Computed values

Formula	Space group	Case	measured	Method	Remark	Theoretical widest gap in the density of states around EF [eV]	Theoretical E_gap (HOMO-LUMO) [eV]
MgCdZnS₃	P3m1	-	-	HSE06@PBE	-	2.587	2.587
ordered PbS₀.₂₅Se₀.₂₅Te₀.₅	R3m	-	-	PBE	-	0.451	0.451
GaInO₃	R32	zinc replacing indium (Zn(In)), 1 in 8	undoped GaInO3 (β-Ga2O3 type, C2/m): band gap 3.3 eV (approximate)	PBE0	doubtful: the k-mesh, or the interpolation on it, may be too coarse	2.989	0.000
LiAlSe₂	R3̄m	neutral selenium monovacancy (V(Se)), 28-atom cell	undoped LiAlSe2 (Pna21): band gap 3.6 eV (powder, optical band gap)	HSEsol	-	1.768	1.768
GeTe	-	2D sheet	-	PBE	-	0.876	0.876
GaAlO3	R-3	Hg substituting for Ga, 1 in 8	GaAlO3 (alloy, R-3c): band gap 6.45 eV (film, XPS energy-loss onset)	LDA	-	2.891	0.000
W₄S₃O₅	-	neutral sulfur monovacancy (V(S)) (site 1 of 2) in a sheet, 36-atom cell	-	PBEsol0	-	2.136	2.136
spinel CdAl₂S₄	Fd3̄m	-	CdAl2S4 (I-4): band gap 3.82 eV (single crystal, 295 K, transmittance and reflectance)	r2SCAN+rVV10	-	2.982	2.982